Computed values

* triclinic Cd3ZnO4 (space group #2), Cm order: MACE-MPA-0 (machine-learned potential) mean atomic volume 12.7 Å³ per atom
* monoclinic HfPt2S6 (space group #12), on the lattice of HfPt2Se6: r2SCAN+D3(BJ)-ATM calculated smallest direct gap 1.425 eV
* hexagonal NbVN2 (space group #187): MACE-MPA-0 (machine-learned potential) mean atomic volume 9.9 Å³ per atom
* tetragonal Ni2SiAl (space group #123): PW91 DOS near E_F (about ±0.2 eV) 0.273 states/eV per atom, mean magnitude of the group velocity on the Fermi surface 7.817 10⁵ m/s
* cubic perovskite monostrontium ruthenate: r2SCAN DOS near E_F (about ±0.2 eV) 0.230 states/eV per atom, degree of spin polarisation around E_F -63.05 %, maximum local spin moment 1.458 μ_B [lab value: SrRuO3 (Pnma): ordered moment 1.4 μB (for Ru, neutron powder diffraction)]
* rhombohedral HgZnSeTe (space group #160): Stillinger-Weber (force field) mean atomic volume 27.7 Å³ per atom
* luzonite-type Ga3AlAs4, +1.2% biaxial strain in the (001) plane: HSE06+D3(BJ)-ATM calculated smallest direct gap 1.450 eV [lab value: Ga0.75Al0.25As (alloy, F-43m): band gap 1.81 eV (film, 300 K, direct, reflectivity)]
* cubic Cd3HgS4 (space group #215), on the lattice of Cd3HgSe4: HSE06@PBE calculated bandgap 1.30 eV
* tin(II) oxide (SnO), two-dimensional (2D) nanosheet, +4% biaxial strain in its plane: LDA electron affinity χ 3.11 eV
* cubic HfTa3C4 (space group #221), +1% biaxial strain in the (111) plane: PBE (remark: without LO-TO splitting) highest optical phonon frequency at Γ 637 cm⁻¹
* monoclinic IrNi7Si8 (space group #8): PBEsol DOS near E_F (about ±0.4 eV) 0.265 states/eV per atom
* rhombohedral Hf2NbTi2C5 (space group #160), -0.75% biaxial strain in the (0001) plane: MACE-MPA-0 (machine-learned potential) strain energy per atom 2.187 meV/atom, mean in-plane stress σ_∥ (positive = tensile) -4.134 GPa